Calculated properties

Rb3GeF7 (P4/mbm) / r2SCAN / calculated band gap 5.67 eV
CaMg2Sb2 (P-3m1, no. 164) / HSE06 / calculated band gap 1.32 eV
GeC4 (I41/a, no. 88) / HSE06 / calculated band gap 3.24 eV
verneite (Na2Ca3Al2F14) / HSE06 / calculated band gap 9.60 eV
barium orthovanadate (R-3m, no. 166) / HSE06 / calculated band gap 5.39 eV; vs measured: band gap 3.57 eV (powder, UV-vis diffuse reflectance)
Al2CTe (I-42d) / HSE06 / calculated band gap 1.38 eV
tetragonal germanium disulfide (I-42d, no. 122) / HSE06 / calculated band gap 3.57 eV; vs measured: GeS2 (amorphous, glass): optical gap 3.2 eV (approximate)
NiSiSe (Pca21) / HSE06 with spin-orbit coupling / calculated band gap 0.34 eV